Simulation summary

crystal; space group; system; expt.; functional; result
Sr2CaZr3O9; Pm; -; -; r²SCAN; volume 13.6 Å³ per atom
W4Mo3; R-3m, no. 166; (0001) in-plane biaxial strain of +2.4%; -; r2SCAN+SOC; "density of states within about 0.2 eV of the Fermi level 0.438 states/eV per atom; energy relative to the unstrained cell 27.38 meV/atom; mean in-plane stress, positive in tension 11.40 GPa"
MnPtCoAl; F-43m, no. 216; -; -; SevenNet-0 (machine-learned potential); bulk modulus 182 GPa
C54 TiGe2; Fddd; +1% uniaxial strain along [100]; "TiGe2 (Fddd): a = 8.611, b = 5.031, c = 8.789 Å (powder XRD, on the paper's own axes); unstrained TiGe2 (TiSi2 type, Fddd): density 6.69 g/cm³ (X-ray)"; r²SCAN; "lattice constant a 5.095 Å; lattice constant b 8.623 Å; lattice constant c 8.710 Å; density 6.703 g/cm³; mean distance to the nearest neighbour 2.617 Å; shortest distance from Ge to its first shell of neighbours 2.617 Å"
bismuth orthoniobate; Cmc2_1, no. 36; +1% uniaxial strain parallel to [010]; unstrained BiNbO4 (P-1): volume 13.55 Å³/atom (diffraction); PET-OMat-S (machine-learned potential); volume 14.8 Å³ per atom
Zr3Ir2RhGa3; P-62m, no. 189; -; -; r2SCAN+SOC; energy of formation -0.94 eV per atom
La6Co2Ni; P-31m, no. 162; -; -; LDA; energy of formation -0.10 eV per atom
Hg5MgSe5Te; Pmm2, no. 25; -; -; PET-OMAD-S (machine-learned potential); "shear modulus (Hill average) 12.07 GPa; Young's modulus (Hill average) 33.36 GPa; Poisson's ratio (Hill average) 0.381; longitudinal speed of sound in a polycrystal 2.937 km/s; transverse speed of sound in a polycrystal 1.287 km/s; elastic Debye temperature 140.1 K"
TiHf2VO8; C222; +2% biaxial strain in the (100) plane; -; r²SCAN; "lattice constant a 5.328 Å; lattice constant b 10.24 Å; lattice constant c 5.612 Å; density 6.333 g/cm³; mean distance to the nearest neighbour 1.971 Å; shortest distance from V to its first shell of neighbours 1.952 Å"
Sn2SeTe; Cm, no. 8; +0.5% uniaxial strain parallel to [100]; -; r2SCAN+rVV10; "lattice constant a 12.03 Å; lattice constant b 4.322 Å; lattice constant c 4.634 Å; density 6.122 g/cm³; mean distance to the nearest neighbour 2.803 Å; shortest distance from Te to its first shell of neighbours 2.975 Å"
Cd2Zn3Se5; I-4m2; +1.2% biaxial strain in the (001) plane; -; r²SCAN; "hole mass (harmonic mean over directions) 0.274 m_e; energy relative to the unstrained cell 1.382 meV/atom; mean in-plane stress, positive in tension 0.727 GPa"
La5P4S; Immm; -; -; HSE06; volume 27.1 Å³ per atom
W2Mo2CrN5; P3m1, no. 156; uniaxially strained by +1.5% along [0001], zero transverse strain; -; PBEsol; "density of states within about 0.2 eV of the Fermi level 0.636 states/eV per atom; energy relative to the unstrained cell 4.916 meV/atom; uniaxial stress, positive in tension 11.56 GPa"
LuScSb; I4/mmm, no. 139; -; -; PBEsol; "density of states within about 0.2 eV of the Fermi level 1.251 states/eV per atom; shear modulus (Hill average) 41.45 GPa; Young's modulus (Hill average) 105.4 GPa; elastic constant C11 110.3 GPa; elastic constant C12 55.23 GPa; elastic constant C13 52.90 GPa"
Cu4Ge2TeSSe4; Cm, no. 8; (010) in-plane biaxial strain of -3%; -; PBEsol; volume 20.8 Å³ per atom
ScNi4Li; F-43m, no. 216; -; -; PBEsol; "density 6.394 g/cm³; mean distance to the nearest neighbour 2.492 Å; lattice constant a 6.678 Å; mean distance from the Li site to its 16 nearest neighbours 2.799 Å"